At the PBE+D3(BJ) level, Hf₂SnS₆ (C2/m, no. 12) shows a calculated band gap of 0.7 eV.
At the HSE06@PBE level, the (11-20) surface of Al2GaP2As (P3m1) (5.9 Å film) shows a calculated band gap of 1.1 eV.
According to PBE+D4, K2CdZnBi2 (P-6m2) has a calculated band gap of 0.0 eV.
At the HSE06@PBE level, a (112̄0) slab of Li₂TaNbO₆ (R3̄, no. 148) (10.3 Å thick film) shows a calculated band gap of 5.1 eV.
According to PBE0@PBE, SiCO4 (Cc) has a calculated band gap of 9.2 eV.
According to PBE, a (101) slab of SrBaH₄ (P4/mmm, no. 123) (10.6 Å thick film) has a calculated band gap of 1.5 eV.
According to PBE+D3(BJ), a thin film exposing the (001) face of dicalcium cuprate (Ca₂CuO₃) (about 12 Å thick, with magnesium in place of the outermost calcium) has a calculated band gap of 0.0 eV.
According to PBEsol, CsBiRe₂O₈ (P3̄m1, no. 164) has a calculated band gap of 0.0 eV.
According to PBEsol, ZnHg₂S₂Se (P1, no. 1) has a calculated band gap of 0.0 eV.
According to LDA, a (112̄0) slab of GaBP₂ (R3m, no. 160) (7.1 Å thick film) has a calculated band gap of 0.7 eV.
In experiments on BaZrO3 (cubic perovskite, Pm-3m), the band gap is 5.3 eV. At the r²SCAN level, BaZrO3 (I4/mcm) shows a calculated band gap of 3.7 eV.
Measurements on PtAl (P213) find a band gap of 0 eV (cubic chiral B20 (FeSi type), metallic, no gap). At the WC level, FeSi-type PtAl shows a calculated band gap of 0.0 eV.
When LiI (P63mc) is measured, the optical gap is 6.12 eV (film, exciton spectrum). According to HSE06, wurtzite lithium iodide has a calculated band gap of 5.4 eV.
At the PBE level, a (100) slab of LiFeP (P4/nmm, no. 129) (3.6 Å thick film) (remark: doubtful) shows a calculated band gap of 0.0 eV.
According to r²SCAN, a two-dimensional crystal of platinum disulfide (PtS₂) has a calculated band gap of 2.0 eV.
According to HSE06, Al₃InGa₂Te₄S₄ (Pm, no. 6) has a calculated band gap of 0.0 eV.